Simulation summary

Ca3YAu4Li4 (Cm) by DFT (r2SCAN) → volumetric mass density 6.570 g cm⁻³, mean nearest-neighbor separation 2.770 Å, lattice parameter a 8.910 Å, unit-cell edge length b 7.555 Å, lattice constant c 8.883 Å, angle β between the conventional lattice vectors a and c 120.0 °
Ca5MgSSe5 (Cm) by DFT (r2SCAN) → volumetric mass density 3.648 g cm⁻³, mean nearest-neighbor separation 2.840 Å, lattice parameter a 7.143 Å, unit-cell edge length b 12.35 Å, lattice constant c 7.139 Å, angle β between the conventional lattice vectors a and c 109.7 °
VZrCrRu (P4mm), at the lattice parameters of TaZrCrRu by LAK (remark: doubtful) → mean density of states in a window of roughly ±0.2 eV centred on E_F 0.807 states/eV per atom, mean carrier speed at the Fermi energy 2.571 10⁵ m/s, spin polarisation in the vicinity of the Fermi level -76.01 %, maximum local spin moment 2.528 Bohr magnetons
Sr2TiRuO6 (Fm-3m) by HSEsol → volume per atom 12 Å³ per atom
K3LuBi2O8 (P-3m1) by hybrid DFT (HSE06) → calculated band-gap energy 3.0 eV
Sr2Ga2Al2TeS7 (Cm), uniaxial strain ε = -2.4% along [100] by DFT (PBEsol) → volume per atom 24 Å³ per atom
Ag3SO4F (P-43m), P = 16 GPa by PBEsol+D3(BJ) (remark: without LO-TO splitting) → highest-frequency Γ mode without LO–TO splitting 1088 cm⁻¹
Ti3Ag2NiGaAl2 (Amm2) by HSE12s → mean density of states in a window of roughly ±0.2 eV centred on E_F 0.382 states/eV per atom
isoferroplatinum (FePt3), (001) biaxial strain, ε = -1.6% by DFT (r2SCAN) (remark: not the ground state; without LO-TO splitting) → highest-frequency Γ mode without LO–TO splitting 197 cm⁻¹
NaGaH4 (Cmcm) by RPA@r2SCAN → E_f -0.2 eV/atom
Cd2GeTe4 (I-4) by optB88-vdW (remark: doubtful: the gap is so narrow that the bands may be inverted) → hole eff. mass (directional harmonic avg.) 0.106 m_0
CdGa4P4Se (R3m), uniaxial strain ε = +1% along [0001] by optB88-vdW → calculated lowest direct bandgap 1.002 eV
Sn3TeSe5 (R3) by optPBE-vdW → lowest Γ-point phonon frequency excluding acoustic modes (imaginary reported as negative) 50.91 cm⁻¹
KNO2 (C2) by SevenNet-0+D3(BJ) (machine-learned potential) → volume per atom 19 Å³ per atom [observed: KNO2 (Cm): volume = 18.41 Å³/atom (diffraction)]
Sr5S4Se (C2/m) by DFT (PBEsol) → volume per atom 27 Å³ per atom
Li2CaSi (F-43m) by DFT (PBEsol) → volume per atom 19 Å³ per atom
Na2SrSe2 (P-3m1) by DFT (PBEsol) → static dielectric constant κ 9
Ag2HgSnS3Se (Cm), uniaxial strain ε = +2% along [010] by BEEF-vdW (remark: without LO-TO splitting) → highest-frequency Γ mode without LO–TO splitting 299 cm⁻¹
NbMo3 (Fm-3m) by hybrid DFT (HSE06) → B_0 264 GPa
MgZn6Se7 (R3m) by DFT (PBEsol) → effective mass of electrons 0.10 m_0
Ta4AuIn3 (P4/mmm) by vdW-DF2 → mean density of states in a window of roughly ±0.2 eV centred on E_F 0.641 states/eV per atom
Li2Al2SeTe3 (C2) by DFT (r2SCAN) → E_f -1.0 eV/atom
Cd4AsP7 (P2) by DFT (PBEsol) → isotropic shear modulus μ (Hill approximation) 26.72 GPa, E_Hill 68.60 GPa, maximum phonon frequency at Γ (simulation cell) 442.5 cm⁻¹, ΔH_mix relative to CdAs2 (I4122) and CdP2 (I4122) 6.730 meV per atom, Poisson's ratio (Hill) 0.284, longitudinal wave velocity of the polycrystalline aggregate 4.362 km/s
In5B2PSb6 (R3m) by DFT (LDA) → mean density of states in a window of roughly ±0.4 eV centred on E_F 0.100 states/eV per atom